Simulation summary

r2SCAN+rVV10 predicts that WPtSe₃ in P312, No. 149 has a volume per atom of 20.6 Å3/atom.
r2SCAN+rVV10 gives Zn2Al2PN5 in P1 a crystallographic density Dx of 4.58 g/cm3, an energy relative to competing phases of -19 meV atom⁻¹ and an E_coh per atom of 4.89 eV atom⁻¹.
r2SCAN+U predicts that LaCoInO5 in R3 has a calculated smallest direct gap of 1.02 eV.
r2SCAN meta-GGA predicts that BaPdAl2O5 in C2 has a formation energy from the elements of -2.65 eV atom⁻¹.
r2SCAN+rVV10 predicts that Bi₂SbTe₅ in P3̄m1, No. 164 has a formation energy from the elements of -0.20 eV atom⁻¹.
r2SCAN meta-GGA predicts that Ti3VFe4Sb4 in I-42m has a bulk modulus B0 of 97 GPa.
PBEsol+DMFT at 600 K with a fixed double counting, paramagnetic gives InCr₂C in P6₃/mmc, No. 194 (double counting: fixed, bands: pbesol, kelvin: 600) a PM-state E_gap (DMFT) of 0.0 eV, a DMFT mass enhancement 1/Z of 2.08, a DMFT Sommerfeld coefficient per mole of formula units of 29.5 mJ/(mol K²), a DMFT long-time local moment along one axis in the paramagnetic state, maximum over sites of 1.04 Bohr magnetons and a maximum root-mean-square z component of the instantaneous local moment in DMFT of 2.26 Bohr magnetons.
derived from diffusion Monte Carlo on cohesion (with LDA's fixed nodes) and from the RPA on formation and cohesion (on r2SCAN's orbitals) predicts that boron subarsenide in Cmcm, No. 63 has an amount by which the random phase approximation underestimates the cohesive energy of 0.39 eV atom⁻¹.
r2SCAN meta-GGA predicts that Co₇Ge₃ (001) in C2/m, No. 12 has a work function φ of 4.68 eV.
r2SCAN meta-GGA gives MnRu3Si4 in P21 (remark: the magnetic order is undecided) a maximum local magnetic moment of 2.89 Bohr magnetons, a volume magnetization μ0M of 0.34 T, a magnitude of the spin polarization at the Fermi level of 39 % and a lowest energy among non-FM spin configurations, referenced to FM of 2.3 meV per magnetic atom.
r2SCAN meta-GGA gives Ag(BF4)F in P4/n a volume per atom of 12.6 Å3/atom. In the lab, it shows a volume of 12.86 Å³/atom (diffraction).
r2SCAN+rVV10 gives InRuAs₂ in Pm, No. 6 a total magnetic moment per atom of 0.00 μ_B/atom.
r2SCAN meta-GGA predicts that Ti₄SiN₃ (101̄2) in P6₃/mmc, No. 194 has a surface energy per unit area of 1.95 J/m^2.
r2SCAN meta-GGA gives OsCuCa₃O₆ in R3̄c, No. 167 a total magnetic moment per atom of 0.00 μ_B/atom.
r2SCAN meta-GGA gives OsIr₂O₆ in P4₂/mnm, No. 136 a bulk modulus B0 of 300 GPa.
r2SCAN meta-GGA predicts that GaTi₅BaN₂ in Cmcm, No. 63 has a total magnetic moment per atom of 0.01 μ_B/atom.
r2SCAN+rVV10 gives Si₂CO₆ in R3̄, No. 148 a volume per atom of 14.6 Å3/atom.
DFT (PBEsol) predicts that BeCuCo in P4/mmm, No. 123 (remark: the magnetic order is undecided) has a maximum local magnetic moment of 0.37 Bohr magnetons, a volume magnetization μ0M of 0.15 T, a magnitude of the spin polarization at the Fermi level of 50 % and a lowest energy among non-FM spin configurations, referenced to FM of 0.0 meV per magnetic atom.
r2SCAN meta-GGA predicts that FeMgCaTe₃ in P2₁/m, No. 11 has a formation energy from the elements of -0.95 eV atom⁻¹.
HSE06 hybrid DFT predicts that GdCuO2 in R-3m has a calculated E_gap of 3.89 eV.
r2SCAN meta-GGA predicts that AuGe₂O₆B in C2/c, No. 15 has a total magnetic moment per atom of 0.00 μ_B/atom.
HSE06+D3 predicts that SiN₂O₇ in P1̄, No. 2 (remark: the magnetic order is undecided) has a total magnetic moment per atom of 0.10 μ_B/atom.
r2SCAN meta-GGA predicts that AgCuGe in Pnma, No. 62 has a volume per atom of 15.9 Å3/atom.
r2SCAN+rVV10 predicts that AlScMgS₄ in P4₁22, No. 91 (no spin) has a crystallographic density Dx of 2.69 g/cm3 and an E_coh per atom of 4.87 eV atom⁻¹.
r2SCAN meta-GGA predicts that arsenic trioxide in I2₁3, No. 199 has a total magnetic moment per atom of 0.00 μ_B/atom.
spin-polarised G0W0 from r2SCAN+U gives Rh₄FeCu₃O₉ in P6̄m2, No. 187 (start: r²SCAN+U) an energy separation from the CBM up to the lowest empty d state in one-shot GW on r2SCAN+U of 0.00 eV.
r2SCAN+U gives MnLaF₆ in P4₂/m, No. 84 a maximum local magnetic moment of 3.29 Bohr magnetons, a volume magnetization μ0M of 0.00 T and a lowest energy among non-FM spin configurations, referenced to FM of -1 meV per magnetic atom.
r2SCAN+rVV10 predicts that SnAuF₃ in P1̄, No. 2 has a formation energy from the elements of -2.06 eV atom⁻¹.
r2SCAN meta-GGA predicts that CrMg₆O₇ in C2/m, No. 12 has a volume per atom of 9.5 Å3/atom.
r2SCAN meta-GGA gives ZrZn₃S₅ in Pmma, No. 51 a volume per atom of 20.4 Å3/atom.
r2SCAN+rVV10 predicts that Mn₂GeSe₅ in P1̄, No. 2 has a formation energy from the elements of -0.54 eV atom⁻¹.
r2SCAN+U gives NiMg₇O₈ in P4/mmm, No. 123 a bulk modulus B0 of 171 GPa.